Formula & Space group & Case & Functional & Remark & Result & experiment \\
\hline
stannite-type Cu$_{2}$ZnGeTe$_{4}$ & - & copper-site cadmium (Cd$_\text{Cu}$), substituted fraction x = 1/8 & DFT-r2SCAN & - & substitutional energy -0.1 eV & - \\
YInN$_{2}$ & P4/mmm & (110) facet, film thickness 7.2 Å & DFT-PBE & - & specific surface energy 0.8 J/m2 & - \\
alpha-SnSe & - & atomically thin sheet, 2L & r²SCAN+rVV10 & - & cleavage energy E$_{cl}$ 0.5 J/m2 & - \\
hexagonal Na3Bi & P63/mmc & (0001) surface, 14.0 Å film & DFT-HSE06 & - & computed band-gap energy 0.0 eV & Na3Bi (6-layer polytype, P63/mmc): band gap = 0.07 eV (film, 4 layers, 4.5 K, scanning tunnelling spectroscopy) \\
MgZnSe2 & P3m1 & - & PET-OMAD-S (machine-learned potential) & - & stiffness matrix element C44 14.37 GPa; ν$_{VRH}$ 0.350; polycrystalline longitudinal elastic wave velocity v$_{l}$ 4.259 km/s; isotropic aggregate V$_{S}$ 2.047 km/s; Debye temperature derived from elastic moduli 236.8 K & - \\
CaF$_{2}$ & Pnma & - & PET-MAD-S 1.6 (machine-learned potential) & - & volume per atom 12 Å³/atom & CaF2 (Fm-3m): volume = 13.50 Å³/atom (100 K, diffraction) \\
Ga4P3As & Amm2 & - & DFT-PBE & - & lattice parameter along the a axis 3.935 Å; unit-cell edge length b 7.870 Å; c-axis lattice parameter 11.12 Å & - \\
Zr3SiO8 & Cmmm & Nb substituting for Zr (site 2 of 2), 1 in 6 & DFT-PBEsol & - & substitutional energy 2.5 eV & - \\
MnSe & P6$_{3}$/mmc & (10$\bar{1}$0) facet, film thickness 6.5 Å & DFT-PBE & not the ground state & density of electronic states g(E) within roughly 0.2 eV on either side of the Fermi level 0.547 states/eV per atom; spin polarization P close to the Fermi level 17.64 %; maximum spin magnetic moment on a single atom 4.200 Bohr magnetons & - \\
PtS$_{2}$ & P$\bar{3}$m1 & atomically thin sheet, 2L & PBE+D3(BJ) & doubtful & electron effective mass 0.36 m_e & - \\
RuNi & - & (101) thin film, ~8 Å slab cut parallel to {111} of the cubic parent structure, with Ag occupying the outermost Ni sites & DFT (LDA) & - & density of electronic states g(E) within roughly 0.2 eV on either side of the Fermi level 1.355 states/eV per atom & - \\
2H-ZnS & - & (10$\bar{1}$0) facet, film thickness 13.3 Å & LAK & - & EA 3.4 eV & ZnS (zincblende, F-43m): electron affinity = 3.9 eV \\
Cu$_{2}$CdTiS$_{4}$ & I$\bar{4}$2m & - & PET-OMat-S (machine-learned potential) & - & stiffness matrix element C44 23.46 GPa & - \\
ordered ZnS$_{0.5}$Se$_{0.5}$ & R3m & (11$\bar{2}$0) facet, film thickness 7.8 Å & DFT (LDA) & - & EA 3.5 eV & - \\
BeSnP2 & I-42d & - & DFT-PBEsol & - & volume per atom 20 Å³/atom & - \\
ordered Sc$_{2}$Se$_{0.5}$Te$_{2.5}$ & Cm & atomically thin sheet, 2L & DFT (LDA) & - & EA 5.3 eV & - \\